compound, symmetry, system, measured, functional, remark, result
manganese diboride (MnB2), P6/mmm, -, "saturation moment per atom = 0.0833 μB (AlB2 type, bulk magnetic measurements)", GGA-PBE, -, magnetic moment 0.00 μB/atom
Zr3Sn3N8, R3m, using the Zr3Ge3N8 cell parameters, -, GGA-PBE, -, computed minimum vertical band gap 0.857 eV
Fe2CoPt, P2/m, on the lattice of Fe2CoNi, -, DFT-LDA, -, average DOS within approximately ±0.2 eV of the Fermi level 1.343 states/eV per atom; ⟨vF⟩ 2.526 10⁵ m/s; spin polarization near EF -26.67 %; maximum site-projected spin moment 2.262 Bohr magnetons
CrTiZrN3, Imm2, -2% equibiaxial strain in (001), -, SevenNet-0 (machine-learned potential), -, average volume per atom 10.3 Å³ per atom
BaSrIrO4, I4mm, -, -, MACE-MPA-0 (machine-learned potential), -, lowest zone-center optical phonon frequency (negative if imaginary) 78.80 cm^-1
aluminium orthophosphate (AlPO4), I-4, -2.25% equibiaxial strain in (001), -, r2SCAN meta-GGA, -, (001) out-of-plane strain 1.044 %
Ta2NbP3, Pmc21, -, -, r2SCAN meta-GGA, doubtful: it includes the strain energy of another functional's geometry, heat of formation -0.53 eV atom⁻¹
C15 ZrW2, -, "(001)-plane biaxial strain: -3.6%, cell clamped out of plane", -, MACE-MPA-0 (machine-learned potential), -, lowest zone-center optical phonon frequency (negative if imaginary) 101.9 cm^-1
YVSe4, P-6m2, using the BiVSe4 cell parameters, -, PBE+D3(BJ), -, average nearest-neighbor distance 2.677 Å; average of the 6 shortest interatomic distances from the Y site 2.807 Å
WC-type vanadium(III) nitride, -, -, VN (Fm-3m): volume = 8.77 Å³/atom (diffraction), GGA-PBE, -, average volume per atom 8.6 Å³ per atom
MnCuTe2, P-3m1, applied [11-20]–[0001] shear of +4.5%, -, GGA-PBE, -, average nearest-neighbor distance 2.758 Å; smallest first-neighbour distance of copper 2.746 Å; maximum first-shell bond length around copper 2.964 Å
zinc-blende ZnS, F-43m, -, "band gap = 3.54 eV (zincblende, 300 K, direct)", GGA-PBEsol, -, computed minimum vertical band gap 2.087 eV
TaRuRhCo, Pmmm, [010] axis strained uniaxially by -3%, -, GGA-PBE, -, average DOS within approximately ±0.2 eV of the Fermi level 0.860 states/eV per atom; ⟨vF⟩ 3.978 10⁵ m/s
Si2GeSn, P-4m2, -0.5% biaxial strain in the (110) plane, -, PET-MAD-S 1.6 (machine-learned potential), -, strain energy 0.351 meV/atom; avg. in-plane stress (+ = tension) -0.491 GPa
zirconium disulphide (ZrS2), -, "ultrathin sheet, +0.75% uniaxial strain along the shortest lattice vector", -, GGA-PBE, -, strain energy 0.452 meV/atom; uniaxial membrane stress (negative in compression) 0.532 N/m
LiCaCoF6, Cc, -, -, PBE+U, -, heat of formation -3.14 eV atom⁻¹
BaSrHfZrO6, P4/nmm, applied [001]–[110] shear of +1.5%, -, SevenNet-0 (machine-learned potential), -, strain energy 0.806 meV/atom; shear component of the stress tensor 1.166 GPa
Mg5Hg3, P63/mcm, applied [1-100]–[11-20] shear of +4.5%, -, revTPSS, doubtful, average DOS within approximately ±0.4 eV of the Fermi level 0.316 states/eV per atom
half-Heusler lanthanum platinum bismuthide, -, -, -, GGA-PBE, without LO-TO splitting, highest phonon wavenumber at q = 0 (without LO–TO splitting) 126 cm^-1
yavapaiite-type BaSnP2O8, -, [001] axis strained uniaxially by +2.4%, -, SevenNet-0+D3(BJ) (machine-learned potential), -, strain energy 2.457 meV/atom; σ_uniaxial (tensile > 0) 2.255 GPa
CoAg2Cu, R3m, -, -, GGA-PBEsol, doubtful: it includes the strain energy of another functional's geometry, heat of formation 0.28 eV atom⁻¹
Pb3Zr2TiO9, Amm2, -, -, GGA-PBE, without LO-TO splitting, highest phonon wavenumber at q = 0 (without LO–TO splitting) 750 cm^-1
BaSrZr2O6, Amm2, -, -, SevenNet-l3i5+D3(BJ) (machine-learned potential), -, average volume per atom 14.9 Å³ per atom
alpha-copper indium selenide, -, +1.5% equibiaxial strain in (001), unstrained CuInSe2 (I-42d): volume = 24.29 Å³/atom (diffraction), PBE+D3, -, average volume per atom 24.6 Å³ per atom